First-principles data

According to r2SCAN meta-GGA, Ag3AsSe4 (Pmn21) has a formation energy of -0.11 eV/atom. According to r2SCAN meta-GGA, Co3 Fe2 Mn1 (P4/mmm) has a bulk modulus of 207 GPa. At the AFQMC on the volume (with the RPA's size correction) level, Ca1 F6 Sn1 (Fm-3m) shows a bulk modulus by AFQMC of 68.8 GPa, a volume by AFQMC of 18.57 Å³ per atom and a correction by AFQMC to the volume of -0.7 %. According to r2SCAN meta-GGA, ScMn2Ga5 (P4/mmm) has a bulk modulus of 84 GPa. According to r2SCAN+U, TiV2O4 (P-1) has a volume of 10.7 Å³/atom. According to r2SCAN meta-GGA, Cd1 Cu1 P1 (F-43m) has a bulk modulus of 98 GPa. At the the RPA on the bulk modulus (on r2SCAN's orbitals) level, ordered Mg0.25Zn0.75S (P-43m) shows a bulk modulus by the RPA of 73.3 GPa. According to r2SCAN meta-GGA, the (1 0 3) facet of B1 Ce2 Pt2 Rh4 (I4/mmm) has a surface energy of 1.91 J/m2. At the r2SCAN meta-GGA level, BaCu5As3 (Cmcm) shows a net magnetic moment of 0.00 μB/atom. At the HSE06 hybrid DFT level, Ba1 Cd2 P2 (P-3m1) shows a computed least direct gap of 1.54 eV and a computed band gap with spin-orbit coupling of 1.51 eV. As measured, it has a band gap of 1.46 eV (powder, photoluminescence). At the r2SCAN meta-GGA level, As4 Cu6 Sr1 (P-6m2) shows a volume of 16.0 Å³/atom. According to r2SCAN meta-GGA, the (011) surface of MgTeO4 (P21/c) has a surface energy of 1.08 J/m2. At the PBEsol+DMFT at 600 K with a fixed double counting, paramagnetic level, C6 Ti5 V1 (C2/m) shows a paramagnet's gap by DMFT of 0.0 eV, a mass enhancement by DMFT of 1.10, an electronic heat capacity coefficient γ by DMFT, per formula unit of 7.9 mJ/(mol K²), an instantaneous local moment by DMFT of 1.704 μB and a lasting local moment by DMFT of 0.09 μB. According to r2SCAN meta-GGA, double perovskite calcium magnesium tungstate has a volume of 11.6 Å³/atom. In the lab, Ca2MgWO6 (P21/c) shows a volume of 11.60 Å³/atom (293 K, diffraction). According to r2SCAN meta-GGA, Ti6Co7Al17 (Fm-3m) has a bulk modulus of 152 GPa. At the r2SCAN meta-GGA level, the (1 0 1) facet of infinite-layer SrCuO2 shows a surface energy of 1.10 J/m2.